Simulation summary

According to PBEsol+DMFT, Zr2Nb2SnGe (space group Cmcm) has a theoretical bandgap of 0.0 eV.
According to hybrid DFT (HSE06), Ag4NiPd (space group Pmmm) has a theoretical bandgap of 0.0 eV.
At the r2SCAN+SOC level, BaPdSi3 (space group I4mm) shows a theoretical bandgap of 0.0 eV.
According to HSE03+SOC, InTi2W (space group P4/mmm) (+3% strain along [110], no Poisson relaxation) has a theoretical bandgap of 0.0 eV.
According to RS-DDH, AsBrZn2 (space group I-42d) (fixed Zn2PBr cell) has a theoretical bandgap of 2.4 eV.
At the hybrid DFT (HSE06) level, Ca2EuIn3La3Zn3 (space group Imm2) shows a theoretical bandgap of 0.0 eV.
At the HISS level, La2Zn3Al (space group Cm) shows a theoretical bandgap of 0.0 eV.
According to SCAN, Ag4CaPd (space group F-43m) (biaxially strained by -0.5% in the (111) plane) has a theoretical bandgap of 0.0 eV.
At the hybrid DFT (HSE06) level, Cu4In2La (space group I4/mmm) (fixed LaPd4In2 cell) shows a theoretical bandgap of 0.0 eV.
At the DFT (r2SCAN) level, GaInYZr (space group F-43m) shows a theoretical bandgap of 0.0 eV.
According to hybrid DFT (HSE06), Pd5Sn (space group C2/m) (biaxially strained by -3% in the (010) plane) has a theoretical bandgap of 0.0 eV.
At the r2SCAN+SOC level, ReRh2 (space group Immm) shows a theoretical bandgap of 0.0 eV.
According to DFT (r2SCAN), AuLa2Rh3 (space group R-3m) has a theoretical bandgap of 0.0 eV.
According to hybrid DFT (HSE06), InN4Sc2Y (space group I4/mmm) has a theoretical bandgap of 1.6 eV.
According to HSE12+SOC, GeSc2Te4 (space group R3m) has a theoretical bandgap of 0.0 eV.
According to DFT-PBEsol, Al3Bi2GaP2 (space group R3m) (biaxially strained by -1.5% in the (0001) plane) has a theoretical bandgap of 0.0 eV.
At the r2SCAN+rVV10 level, BrTeY (space group Pmmn) (biaxially strained by -1% in the (001) plane) shows a theoretical bandgap of 1.5 eV.
According to DFT-PBEsol, Ge2Ni6Si (space group P-62m) (biaxially strained by +1% in the (0001) plane) has a theoretical bandgap of 0.0 eV.
According to DFT-PBEsol, inverse perovskite InNSc3 (-3.6% uniaxial deformation along [110]) has a theoretical bandgap of 0.0 eV.
According to hybrid DFT (HSE06), Co3NiV2 (space group Cmmm) (pressure: 2.5 GPa) has a theoretical bandgap of 0.0 eV.
At the M08-HX level, 2H beta-CCuNS shows a theoretical bandgap of 5.7 eV. In experiments on CCuNS (P63mc), the band gap is 3.6 eV.
At the AM05 level, MnOs2Al3 (space group Cmmm) shows a theoretical bandgap of 0.0 eV.
According to hybrid DFT (HSE06), Au7Sn (space group Fm-3m) has a theoretical bandgap of 0.0 eV.
At the DFT (LDA) level, AsCdRb (space group P4/nmm) (fixed KCdAs cell) shows a theoretical bandgap of 0.2 eV.
According to HISS+SOC, InMg2SnSr (space group I4mm) (strained +3.6% in shear between [110] and [001]) has a theoretical bandgap of 0.0 eV.
According to hybrid DFT (HSE06), SnPtS2Se2 (space group P3m1) has a theoretical bandgap of 1.1 eV.
According to HSE12s, Cu3S2TaTe2 (space group Cmm2) (pressure: 2 GPa) has a theoretical bandgap of 1.8 eV.
At the DFT (r2SCAN) level, SrPtF (space group R-3m) (on the lattice of BaPtF) shows a theoretical bandgap of 0.0 eV.
At the HSE06+D3(BJ) level, HfS2 (space group P63mc) shows a theoretical bandgap of 1.7 eV. In experiments on HfS2 (C6), the band gap is 1.96 eV (indirect).
At the DFT (r2SCAN) level, BaCu2S3SeSi (space group P1) (fixed BaCu2GeS3Se cell) shows a theoretical bandgap of 1.6 eV.
According to DFT (r2SCAN), AlO3Y (space group P3m1) (biaxially strained by -3% in the (0001) plane) has a theoretical bandgap of 3.8 eV.
At the GLLB-SC level, CuAlS2 (space group P-4m2) (at 6 GPa) shows a theoretical bandgap of 3.5 eV. In the lab, CuAlS2 (chalcopyrite, I-42d) at ambient pressure shows a band gap of 3.5 eV.